Calculated properties

We ran PET-OMat-S (machine-learned potential) on NiV5 (Cmmm, no. 65) (3 GPa) (remark: without LO-TO splitting) and found that its highest optical phonon frequency at Γ is 299 1/cm.
When famatinite-type Cu3AsSe4 (+4.5% shear, axes [110] and [001]) is calculated with DFT-PBEsol (remark: without LO-TO splitting), the highest optical phonon frequency at Γ is 228 1/cm.
When AlSb (P42/mnm) (-1% uniaxial strain along [110]) is calculated with DFT-PBEsol (remark: without LO-TO splitting), the highest optical phonon frequency at Γ is 330 1/cm. Measurements on unstrained AlSb (F-43m) find a highest zone-centre phonon of 319 cm⁻¹ (infrared reststrahlen reflectivity).
When AlMn3Cr2 (P4/mmm, no. 123) (+3% equibiaxial strain in (001)) is calculated with DFT-r2SCAN (remark: without LO-TO splitting), the highest optical phonon frequency at Γ is 392 1/cm.
When Al3As2Sb (Pmn21, no. 31) is calculated with DFT-r2SCAN (remark: without LO-TO splitting), the highest optical phonon frequency at Γ is 376 1/cm.
We ran HSE12s on Si3C (P-3m1, no. 164) (under uniaxial strain of +3% in the [11-20] direction) (remark: without LO-TO splitting) and found that its highest optical phonon frequency at Γ is 783 1/cm.
When BaSrSi (P42/mmc, no. 131) is calculated with DFT (LDA) (remark: without LO-TO splitting), the highest optical phonon frequency at Γ is 217 1/cm.
When La3AuS6 (P-1) is calculated with DFT-r2SCAN (remark: without LO-TO splitting), the highest optical phonon frequency at Γ is 340 1/cm.